Computed values

1. tetragonal rutile tin dioxide: PBEsol on HSE06 bands+SOC electron mobility (directional average, 300 K) 337.4 cm² V⁻¹ s⁻¹, μ_e in the basal plane at 300 K 289.4 cm² V⁻¹ s⁻¹, μ_e,∥c (300 K) 433.5 cm² V⁻¹ s⁻¹, mean electron mobility in the plane of strain at 300 K 289.4 cm² V⁻¹ s⁻¹, cross-plane electron mobility (normal to the strained plane, 300 K) 433.5 cm² V⁻¹ s⁻¹ [measured: electron mobility 240 cm²/(V s) (rutile, highest reported, undoped), electron mobility 260 cm²/(V s) (approximate), electron mobility 250 cm²/(V s) (rutile)]
2. zinc-blende boron phosphide [F-43m, no. 216], -1.5% (001) biaxial strain: PBEsol on HSE06 bands+SOC electron mobility (directional average, 300 K) 1616 cm² V⁻¹ s⁻¹, mean electron mobility in the plane of strain at 300 K 1289 cm² V⁻¹ s⁻¹, cross-plane electron mobility (normal to the strained plane, 300 K) 2271 cm² V⁻¹ s⁻¹, orientation-averaged mobility of holes at 300 K 1863 cm² V⁻¹ s⁻¹, mean in-plane hole mobility at 300 K (plane of strain) 1573 cm² V⁻¹ s⁻¹, hole drift mobility perpendicular to the plane of strain (T = 300 K) 2442 cm² V⁻¹ s⁻¹ [measured: unstrained BP (F-43m): electron mobility 120 cm²/(V s) (300 K, drift mobility, purest material); unstrained BP (sphalerite, low-temperature, F-43m): hole mobility 70 cm²/(V s) (298 K)]
3. zinc-blende silicon carbide, uniaxial strain ε = -1% along [001]: PBEsol on HSE06 bands+SOC electron mobility (directional average, 300 K) 2652 cm² V⁻¹ s⁻¹, electron mobility parallel to the applied stress at 300 K 1007 cm² V⁻¹ s⁻¹, μ_n (⊥ stress, avg., 300 K) 3474 cm² V⁻¹ s⁻¹, orientation-averaged mobility of holes at 300 K 245.9 cm² V⁻¹ s⁻¹, hole mobility parallel to the applied stress at 300 K 251.8 cm² V⁻¹ s⁻¹, average hole mobility perpendicular to the stress at 300 K 242.9 cm² V⁻¹ s⁻¹ [measured: unstrained SiC (3C, F-43m): hole mobility 100 cm²/(V s) (298 K); unstrained SiC (F-43m): electron mobility 800 cm²/(V s) (295 K, Hall mobility)]
4. ZnTe [F-43m], -1.5% biaxial strain in the (001) plane: PBEsol on HSE06 bands+SOC electron mobility (directional average, 300 K) 1475 cm² V⁻¹ s⁻¹, mean electron mobility in the plane of strain at 300 K 1473 cm² V⁻¹ s⁻¹, cross-plane electron mobility (normal to the strained plane, 300 K) 1478 cm² V⁻¹ s⁻¹, orientation-averaged mobility of holes at 300 K 244.5 cm² V⁻¹ s⁻¹, mean in-plane hole mobility at 300 K (plane of strain) 272.9 cm² V⁻¹ s⁻¹, hole drift mobility perpendicular to the plane of strain (T = 300 K) 187.9 cm² V⁻¹ s⁻¹ [measured: unstrained ZnTe (zinc blende, F-43m): hole mobility 100 cm²/(V s) (approximate); unstrained ZnTe (zincblende, F-43m): electron mobility 340 cm²/(V s) (300 K)]